Calculated properties

crystal	symmetry	case	functional	result	expt.
orthorhombic Pd5CuSn2	Pmm2, #25	-	PBE	average DOS within approximately ±0.2 eV of the Fermi level 0.402 states/eV per atom	-
Ti2Si3C5	R3m	+3% biaxial strain in the (0001) plane	PBE	average volume per atom 12.1 A^3/atom	-
CuS	P42/mmc	at 20 GPa	PBE+D3(BJ)	theoretical band gap 0.00 eV	-
chalcopyrite CuGaSe2	I-42d	-	mBJ	theoretical band gap 0.83 eV	band gap 1.6 eV
BaCd2P2	P-3m1	-	HSE06@PBE	theoretical band gap 1.33 eV	band gap 1.46 eV (powder, photoluminescence)
trigonal In5ScN6	P31m, #157	-	PET-OMat-S (machine-learned potential)	GH 53.97 GPa; isotropic Young's modulus in the Voigt–Reuss–Hill (VRH) scheme 141.0 GPa; C11 198.5 GPa; C12 91.27 GPa; C13 79.94 GPa; C33 193.2 GPa	-
GaS	-	ultrathin sheet, under an in-plane biaxial strain of +2.4%	PW91+SOC	theoretical smallest direct gap 1.771 eV	-
tetragonal NaAgHgO2	I4mm, #107	2.5 GPa	MACE-MPA-0 (machine-learned potential)	average volume per atom 15.8 A^3/atom	-
orthorhombic CsGaBrF2	Imm2, #44	-	PBE	min. optical phonon freq. at Γ (imag. as negative) -35.08 cm-1; relative permittivity εr (electronic contribution, averaged over directions) 2.600	-
HfSiO4	F-43m	-	TPSS	theoretical smallest direct gap 5.211 eV	-
rock-salt KCl	Fm-3m	-	MACE-MPA-0 (machine-learned potential)	average volume per atom 32.7 A^3/atom	volume 30.94 Å³/atom (diffraction)
trigonal ZrWN2	P-3m1, #164	-	r²SCAN	average DOS within approximately ±0.2 eV of the Fermi level 0.280 states/eV per atom; mean magnitude of the group velocity on the Fermi surface 3.698 10⁵ m/s	-
SnC2Si9	P3	+1% biaxial strain in the (0001) plane	PBEsol	theoretical smallest direct gap 1.087 eV	-
tetragonal Cd2PbSSe2	I-4m2, #119	at the lattice parameters of Cd2HgSSe2	PBE0	theoretical band gap 2.36 eV	-
tetragonal HfSnO4	I4_1md, #109	-	r²SCAN	average volume per atom 12.4 A^3/atom	-
monoclinic In3Ga3NAs5	Pm, #6	-	PBEsol	cell length a 6.994 Å; cell parameter along the b axis 4.023 Å; unit-cell parameter c 9.797 Å; mass density 5.676 g cm⁻³; mean nearest-neighbor separation 2.332 Å; β angle of the conventional unit cell 90.17 °	-
orthorhombic TiTaMo	Imma, #74	-	PBEsol	longest Ti–neighbour distance in the first coordination sphere 2.660 Å	-
zinc-blende CdS	F-43m	-1% uniaxial strain along [111]	SevenNet-l3i5 (machine-learned potential)	strain energy per atom 0.464 meV/atom; σ_uniaxial (tensile > 0) -0.557 GPa	-
Fe5Mn	P-3m1	-	PBE	average volume per atom 10.6 A^3/atom	-
tetragonal AlPO4	I-4, #82	-	r²SCAN	mass density 2.186 g cm⁻³; mean nearest-neighbor separation 1.559 Å; cell length a 5.008 Å; unit-cell parameter c 7.386 Å; minimum distance from Al to any other atom 1.736 Å	a = 4.85, c = 6.6 Å (diffraction); AlPO4 (berlinite (trigonal), P3121): density 2.62 g/cm³ (from lattice parameters)
hexagonal LaCu2	P6/mmm, #191	-	revPBE+D3(BJ)	average volume per atom 19.7 A^3/atom	volume 20.76 Å³/atom (diffraction)
GeSb2Se2Te2	Imm2	-	rev-vdW-DF2	formation energy per atom -0.07 eV/atom	-
trigonal MgCdS2	P3m1, #156	ε_[11-20] = +4.5%, uniaxial	HSE06@PBE	theoretical band gap 2.71 eV	-
orthorhombic Hf2Ti5N7	Immm, #71	-2.4% biaxial strain parallel to (001)	PBEsol	cell length a 2.968 Å; cell parameter along the b axis 4.209 Å; unit-cell parameter c 21.60 Å; mass density 8.546 g cm⁻³; mean nearest-neighbor separation 2.097 Å; minimum first-shell coordination distance d_min of Hf 2.105 Å	-